1. V6NiSi (P-4m2), superlattice with a 2 + 2 repeat: MACE-MPA-0 (machine-learned potential) B0 166 GPa
2. HfZrNb2S8 (P2/m): PBE+D3(BJ) crystal density 4.997 g/cc, average nearest-neighbor distance ⟨dNN⟩ 2.486 Å, cell parameter a 6.008 Å, lattice constant b 3.446 Å, unit-cell parameter c 11.43 Å, angle β between the conventional lattice vectors a and c 90.14 °
3. Ba3SrBiSb (Imm2), superlattice with a 1 + 1 repeat: GGA-PBE mean Sb–neighbor distance (9 nearest neighbors) 3.703 Å
4. Cs2CdPbBr3Cl3 (R-3m), superlattice with a 2 + 2 repeat: GGA-PBEsol V/N 34 Å³ per atom
5. HfSeS (P-3m1), superlattice with a 2 + 2 repeat: PET-OMAD-S+D3(BJ) (machine-learned potential) B0 44 GPa
6. WZ aluminum arsenide: MACE-MPA-0+D3(BJ) (machine-learned potential) V/N 23 Å³ per atom; vs lab value: AlAs (F-43m): volume 22.67 Å³/atom (diffraction)
7. L12 Ni3Fe (Pm-3m): PET-OMat-S (machine-learned potential) heat of formation -0.1 eV/atom
8. Be4CuMg (F-43m): GGA-PBEsol (remark: doubtful: it includes the strain energy of another functional's geometry) heat of formation 0.0 eV/atom
9. Heusler Co2MnSb: RPBE density of states N(E) averaged over approximately EF ± 0.4 eV 0.423 states/eV per atom, spin polarization near EF 14.73 %, maximum site-projected spin moment 3.403 μB
10. GeBiSbSe4, nanosheet, bilayer, 180° twist, Se on top of Bi: rev-vdW-DF2 cell parameter a 4.039 Å, average nearest-neighbor distance ⟨dNN⟩ 2.807 Å, thickness between the outermost atoms 23.91 Å, center-to-center interlayer distance 13.34 Å
11. MoTeSe (R3m): PBE+D3(BJ) heat of formation -0.5 eV/atom
12. InAlPBi (P3m1): r²SCAN (remark: doubtful: it includes the strain energy of another functional's geometry) heat of formation -0.1 eV/atom
13. MnFeCo6 (Pmm2), 1 + 1 superlattice: PET-OMat-S (machine-learned potential) V/N 11 Å³ per atom
14. WSeTe, nanosheet, two stacked monolayers, same orientation, tellurium over hollow sites: LDA (remark: doubtful) electron affinity (EA) 4.3 eV
15. alpha-beryllium chloride (Ibam): SevenNet-0+D3(BJ) (machine-learned potential) G_Hill 6.79 GPa, VRH Young's modulus 16.50 GPa, Poisson's ratio (Hill) 0.215
16. CsKNa2Au4 (Pmmm), superlattice with a 1 + 1 repeat: GGA-PBEsol V/N 26 Å³ per atom